DFT results

HSE06 run on In2SSe2, Te substituting for Se (site 1 of 2) in a sheet, 1 in 8 finished: unit-cell parameter a = 4.015 Å, b-axis length = 6.957 Å, thickness excluding van der Waals radii = 7.762 Å, average nearest-neighbor distance at the 3-coordinate dopant site = 2.808 Å, relative change in area per atom = 1.911 %
r²SCAN run on Zn3SSeTe in Pm, Bi substituting for Te (site 1 of 2), 1 in 4 finished: unit-cell parameter a = 7.094 Å, b-axis length = 3.991 Å, c-axis length = 9.984 Å, average nearest-neighbor distance at the 4-coordinate dopant site = 2.638 Å, volume change per atom = 0.431 %
PBEsol run on Co3Al3Si in R-3m finished: unit-cell parameter a = 7.806 Å, c-axis length = 4.903 Å
r²SCAN run on Ag2YLa in P4/mmm finished: unit-cell parameter a = 3.699 Å, c-axis length = 7.514 Å, density ρ = 7.164 g cm⁻³, average distance from each atom to its closest neighbor = 3.166 Å, closest atom–atom distance = 3.108 Å
r²SCAN run on SnMg7 in I4/mmm finished: unit-cell parameter a = 4.453 Å, c-axis length = 18.17 Å
r²SCAN run on PdRhLaSbAs in P4/nmm finished: unit-cell parameter a = 4.523 Å, c-axis length = 10.12 Å
r²SCAN run on monazite-type CrLaO4, Cl substituting for O (site 1 of 4), 1 in 16 finished: unit-cell parameter a = 6.729 Å, b-axis length = 7.274 Å, c-axis length = 8.597 Å, average nearest-neighbor distance at the doped site = 2.348 Å, volume change per atom = 4.204 %
r²SCAN run on Ir5Nb in P2/m finished: unit-cell parameter a = 3.885 Å, b-axis length = 3.891 Å, c-axis length = 6.133 Å, density ρ = 19.90 g cm⁻³, average distance from each atom to its closest neighbor = 2.713 Å, avg. distance from Nb to its 12 NNs = 2.741 Å
r²SCAN run on Zr3O in R-3c finished: unit-cell parameter a = 5.657 Å, c-axis length = 15.58 Å; vs experiment: a = 5.63, c = 15.592 Å (diffraction)
r²SCAN run on Ga2AgAu4La in R-3m, Li substituting for Ag, 1 in 4 finished: unit-cell parameter a = 4.472 Å, c-axis length = 27.46 Å, average nearest-neighbor distance at the 8-coordinate dopant site = 2.681 Å, volume change per atom = -1.397 %
r2SCAN+rVV10 run on Zn2MgO3 in Amm2, Al substituting for Zn (site 3 of 4), 1 in 8 finished: unit-cell parameter a = 4.318 Å, b-axis length = 3.441 Å, c-axis length = 17.94 Å, average nearest-neighbor distance at the 5-coordinate dopant site = 1.886 Å, volume change per atom = 0.023 %
r²SCAN run on AlPt2Y3Mg3 in P31m finished: unit-cell parameter a = 7.609 Å, c-axis length = 3.952 Å
r²SCAN run on CoZrScGe2 in C2/m finished: unit-cell parameter a = 10.02 Å, b-axis length = 3.966 Å, c-axis length = 9.562 Å
HSE06 run on SnCd2Se4 in I-42m, Br substituting for Se, 1 in 20 finished: unit-cell parameter a = 6.127 Å, c-axis length = 11.45 Å, average nearest-neighbor distance at the 3-coordinate dopant site = 2.868 Å, volume change per atom = 0.889 %
PBEsol run on WMo2Ge3Si3 in Cm, Nb substituting for Mo (next to 6 Ge and 4 Si), 1 in 6 finished: unit-cell parameter a = 8.662 Å, b-axis length = 3.252 Å, c-axis length = 9.773 Å, average nearest-neighbor distance at the 10-coordinate dopant site = 2.681 Å, volume change per atom = 0.849 %
PBEsol run on Ge7SSe5Te in Cm, P substituting for Se (site 4 of 5), 1 in 15 finished: unit-cell parameter a = 6.815 Å, b-axis length = 3.900 Å, c-axis length = 22.94 Å, average nearest-neighbor distance at the 6-coordinate dopant site = 2.618 Å, volume change per atom = -1.759 %
r2SCAN+rVV10 run on Sn2As2Te5 in P-3m1, P substituting for As, 25% P finished: unit-cell parameter a = 4.207 Å, c-axis length = 17.25 Å, average nearest-neighbor distance at the 6-coordinate dopant site = 2.880 Å, volume change per atom = -0.835 %
HSE06 run on CN in Pnnm, Se substituting for C, 6.25% Se finished: unit-cell parameter a = 3.920 Å, b-axis length = 5.638 Å, c-axis length = 2.382 Å, average nearest-neighbor distance at the 4-coordinate dopant site = 1.835 Å, volume change per atom = 8.405 %
r²SCAN run on stannite SnZnCu2Se4, Rh substituting for Sn, 1 in 4 finished: unit-cell parameter a = 5.673 Å, c-axis length = 11.24 Å, average nearest-neighbor distance at the 4-coordinate dopant site = 2.400 Å, volume change per atom = -2.167 %
r²SCAN run on GaV3O8 in Cm, Ti substituting for vanadium (site 1 of 3), 16.7% Ti finished: unit-cell parameter a = 12.06 Å, b-axis length = 3.651 Å, c-axis length = 6.485 Å, average nearest-neighbor distance at the 4-coordinate dopant site = 1.870 Å, volume change per atom = 1.365 %
r²SCAN run on MnMoWV in F-43m finished: unit-cell parameter a = 6.045 Å
PBEsol run on Al2Zn2La in I4/mmm finished: unit-cell parameter a = 4.214 Å, c-axis length = 10.87 Å; vs experiment: a = 4.292, c = 11.015 Å (diffraction)
r²SCAN run on Ga2B3N5 in Cm, Al substituting for Ga (site 1 of 2), 1 in 6 finished: unit-cell parameter a = 9.177 Å, b-axis length = 2.776 Å, c-axis length = 6.938 Å, average nearest-neighbor distance at the 4-coordinate dopant site = 1.842 Å, volume change per atom = -0.636 %
PBEsol run on SiO2 in P1, Nb substituting for Si (site 2 of 4), 5% Nb finished: unit-cell parameter a = 4.967 Å, b-axis length = 7.130 Å, c-axis length = 7.089 Å, average nearest-neighbor distance at the 4-coordinate dopant site = 1.907 Å, volume change per atom = 2.403 %
r2SCAN+rVV10 run on α-SnSe in Pnma finished: unit-cell parameter a = 11.63 Å, b-axis length = 4.137 Å, c-axis length = 4.535 Å, density ρ = 6.017 g cm⁻³, average distance from each atom to its closest neighbor = 2.750 Å, avg. distance from Sn to its 3 NNs = 2.772 Å; vs experiment: a = 11.5, b = 4.1, c = 4.4 Å (orthorhombic, Pnma setting, powder X-ray diffraction, on the paper's own axes), density = 6.179 g/cm³
r²SCAN run on B2 RuTi, Au substituting for Ru, 1 in 16 finished: unit-cell parameter a = 3.075 Å, average nearest-neighbor distance at the 8-coordinate dopant site = 2.726 Å, volume change per atom = 0.827 %
HSE06 run on Ta4SrO11 in P6322, Mo substituting for Ta (site 2 of 2), 1 in 8 finished: unit-cell parameter a = 6.287 Å, c-axis length = 12.26 Å, average nearest-neighbor distance at the 6-coordinate dopant site = 1.965 Å, volume change per atom = -0.438 %
r2SCAN+rVV10 run on W3MoS7Se in Pm, Cl substituting for S (site 6 of 7), 1 in 28 finished: unit-cell parameter a = 5.512 Å, b-axis length = 3.184 Å, c-axis length = 12.55 Å, average nearest-neighbor distance at the 3-coordinate dopant site = 2.493 Å, volume change per atom = -0.446 %
r²SCAN run on BaAgVTe3 in P21/m finished: unit-cell parameter a = 8.478 Å, b-axis length = 4.393 Å, c-axis length = 10.02 Å, density ρ = 6.327 g cm⁻³, average distance from each atom to its closest neighbor = 2.905 Å, lattice angle β of the conventional cell = 107.3 degrees
r²SCAN run on monoclinic Y2O3 in C2/m finished: unit-cell parameter a = 13.95 Å, b-axis length = 3.489 Å, c-axis length = 8.613 Å; vs experiment: a = 13.892, b = 3.494, c = 8.614 Å (synchrotron powder XRD, on the paper's own axes)
r²SCAN run on zinc-blende HgSe in F-43m, Re substituting for Hg, 1 in 16 finished: unit-cell parameter a = 6.170 Å, average nearest-neighbor distance at the 4-coordinate dopant site = 2.378 Å, volume change per atom = -0.672 %
r2SCAN+D3(BJ) run on Sn2TaS3Se3 in P3m1 finished: unit-cell parameter a = 3.640 Å, c-axis length = 18.25 Å